First-principles data

DFT-PBEsol run on Zn2Ge (space group #227) finished: bulk elastic modulus = 81 GPa
MACE-MPA-0 (machine-learned potential) run on Ag2Co7Sn3 (space group P3m1) finished: bulk elastic modulus = 110 GPa
DFT-PBEsol run on TiSnBa2O6 (space group #225), at p = 3 GPa finished: bulk elastic modulus = 178 GPa
PET-MAD-S 1.6+D3(BJ) (machine-learned potential) run on ordered AlP0.25As0.75 (space group #25) finished: bulk elastic modulus = 73 GPa
EAM (force field) run on Al5Ni2 (space group #194) (remark: doubtful: it relaxed to a cell whose proportions differ from the given one's by over 8%) finished: bulk elastic modulus = 86 GPa
PET-OMAD-S (machine-learned potential) run on MoLiSe2 (space group #166) finished: bulk elastic modulus = 65 GPa
DFT-PBEsol run on CuLiIBr (space group #156) finished: bulk elastic modulus = 29 GPa
PET-MAD-S 1.6 (machine-learned potential) run on ordered W0.25Mo0.75N (space group #10) finished: bulk elastic modulus = 307 GPa
MACE-MPA-0 (machine-learned potential) run on IrSrBaO4 (space group #107) finished: bulk elastic modulus = 113 GPa
rigid-ion Morse (force field) run on B1 ZnO finished: bulk elastic modulus = 191 GPa; vs measured: bulk modulus 202.5 GPa (powder, 300 K, high-pressure X-ray diffraction)
DFT-PBE run on rock-salt ScP (space group Fm-3m) finished: bulk elastic modulus = 98 GPa
DFT-PBE run on ordered ScIn0.5Ga0.5O3 (space group #146) finished: bulk elastic modulus = 170 GPa
DFT (LDA) run on Mg2Si (space group #225) finished: bulk elastic modulus = 59 GPa; vs measured: bulk modulus 55 GPa
DFT-PBE run on AlIn2PAs2 (space group #44) finished: bulk elastic modulus = 58 GPa
DFT-PBE run on B2AlP2Sb (space group #156) finished: bulk elastic modulus = 99 GPa
EAM (force field) run on Pd6PtFe (space group #123) finished: bulk elastic modulus = 201 GPa
MACE-MPA-0+D3(BJ) (machine-learned potential) run on KBiHf2O6 (space group Amm2) finished: bulk elastic modulus = 140 GPa
PET-OMAD-S+D3(BJ) (machine-learned potential) run on Ge3Hf3N8 (space group #166) finished: bulk elastic modulus = 223 GPa
DFT-PBEsol run on CuNa2LiS2 (space group #187) finished: bulk elastic modulus = 43 GPa
Stillinger-Weber (force field) run on ZnCd2SeTe2 (space group #156) finished: bulk elastic modulus = 50 GPa
SevenNet-l3i5 (machine-learned potential) run on PtTi4Si3 (space group #6) finished: bulk elastic modulus = 151 GPa
CHGNet 0.3.0 (machine-learned potential) run on ScLaBiRuO6 (space group R3) finished: bulk elastic modulus = 112 GPa
SevenNet-0 (machine-learned potential) run on Fe3PdN (space group Pm-3m) finished: bulk elastic modulus = 229 GPa
PET-MAD-S 1.6 (machine-learned potential) run on Al5ScN6 (space group #156) finished: bulk elastic modulus = 184 GPa